DFT results

crystal  symmetry  case  experimental value  functional  remark  E_f [eV per atom]
Al2InP3  P3m1, no. 156  -  -  GGA-PBE  -  -0.49
Hf2NbC2N  P3m1, no. 156  -  -  MACE-MPA-0 (machine-learned potential)  -  -1.14
ZrC  P63/mmc, no. 194  initial symmetry P63/mmc  ZrC (Fm-3m): formation enthalpy -47.7 kcal/mol (298 K)  PET-OMat-S (machine-learned potential)  -  -0.73
SiAsCl  Ima2, no. 46  -  -  PBE+D3(BJ)  -  -0.09
AgCu3NiCo3  P-6m2, no. 187  -  -  LAK  doubtful: it includes the strain energy of another functional's geometry  0.29
Al3InZn2O8  R-3m, no. 166  -  -  r²SCAN  -  -2.61
Sn2GeS3  P-3m1, no. 164  -  -  PET-OMat-S (machine-learned potential)  -  -0.34
Ag2Te  Cmce, no. 64  -  Ag2Te (P21/c): formation enthalpy -37.22 kJ/mol, or -0.1286 eV/atom (tabulated standard enthalpy of formation)  GGA-PBEsol  -  0.02
Ca2Mn2N  P4/mmm  -  -  GGA-PBE  -  -0.13
ordered Sc0.5In0.5N  Pmm2, no. 25  -  -  PET-MAD-S 1.6 (machine-learned potential)  -  -1.06
TiHf2ZrO8  C222, no. 21  -  -  GGA-PBEsol  doubtful: it includes the strain energy of another functional's geometry  -3.39
CuCo2  P-3m1, no. 164  -  -  MACE-MPA-0 (machine-learned potential)  -  0.07